r2SCAN+rVV10 run on Sr4PCl5 [Immm] finished: computed VBM–CBM gap = 2.15 eV
PBE0 run on calcium mercury oxide (CaHgO2) [R-3m] finished: formation energy = -1.79 eV per atom
r2SCAN meta-GGA run on calcium copper nitride (Ca2CuN2) [I4/mmm] finished: cell volume per atom = 15.4 Å3/atom
r2SCAN meta-GGA run on Tb-Ni-Zn compound TbNi4Zn [F-43m] finished: cell volume per atom = 13.3 Å3/atom
Quantum ESPRESSO (B86bPBE-XDM) run on system of composition CH3Cl finished: lattice energy = 33.0 kJ mol⁻¹, mole volume = 35.6 cm³/mol, density (calc.) = 1.42 g/cm^3
r2SCAN+D4 run on yttrium bromide (YBr3) [R-3], (0001)-oriented surface finished: E_vac − E_VBM = 7.87 eV
learned potential, on a structure that it relaxed and DFT didn't run on Pr-Co-Sn compound PrCoSn3 [I4mm], (001)-oriented surface finished: ΔE_C* (MLFF energy and relaxation, not DFT-relaxed) = 2.54 eV, E_ads of CH3 (MLIP energy and geometry, no DFT relaxation) = 0.71 eV, machine-learning force field (MLFF) ΔE_ads(C) − ΔE_ads(CH3) after MLFF relaxation with no DFT refinement = 1.84 eV
r2SCAN meta-GGA run on manganese nickel antimonide (Mn2Ni3Sb2) [P-4m2] finished: largest local moment = 3.88 Bohr magnetons, net magnetization = 0.93 T, magnitude of the spin polarization at the Fermi level = 15 %, energy of the lowest non-ferromagnetic order relative to the ferromagnetic state = 69 meV per magnetic atom
learned potential, on a structure that it relaxed and DFT didn't run on Ni-Pt-Bi compound NiPtBi2 [Pmma], (013)-oriented surface finished: hydrogen adatom adsorption energy E_ad predicted by an ML potential on its own relaxed structure = -0.33 eV, oxygen adatom adsorption energy E_ad predicted by an ML potential on its own relaxed structure = 0.55 eV, hydrogen adsorption energy minus oxygen adsorption energy with structures relaxed and evaluated by a machine-learning potential = -0.88 eV
r2SCAN meta-GGA run on BP [P6_3mc] finished: cell volume per atom = 11.7 Å3/atom [experiment: BP (F-43m): volume 11.68 Å³/atom (diffraction)]
r2SCAN meta-GGA run on ZrPd2P2 [P-3m1] finished: formation energy = -0.90 eV per atom
r2SCAN+U, scaled to measurement run on MgCN2 [R-3m] finished: r2SCAN+U-derived photon energy of Mn(II) emission = 1.74 eV
Our DFT code (r2SCAN) run on Pd(100)|NiO|NiO|NiO at −1% strain finished: surface work function = 3.93 eV, ordering energy = 127 meV, film stress = -22.5 N/m, ideal work of separation = 1.50 J/m2
Tsu-Esaki tunnelling with the PBEsol/HSE06 barrier and PBEsol band mass run on TiN/2.1 nm HfO2/0.5 nm SiO2 (O plane: 2 N, contact plane: 4 Hf, 2nd-plane vacancies: 2) finished: log₁₀ of the gate dielectric leakage = -1.97 A/cm²
HSE (33% exact exchange) defect energies in mass action run on crystal of GaAs grown at anion share 0.4 and a temperature of 1000 °C, with zinc doping of 10^16.7 per cm³ finished: log₁₀(p/cm⁻³) = 16.69, compensating charge density (log10 of the value in cm⁻³) = 12.14, log₁₀ of the solute saturation concentration in cm⁻³ = 20.19, supersaturation in energy terms = -1.62 eV
DFT (PBEsol) run on +3% strained Ge(111) with a mixed 2:1 CH3/H termination finished: E_grafting = 0.304 eV per site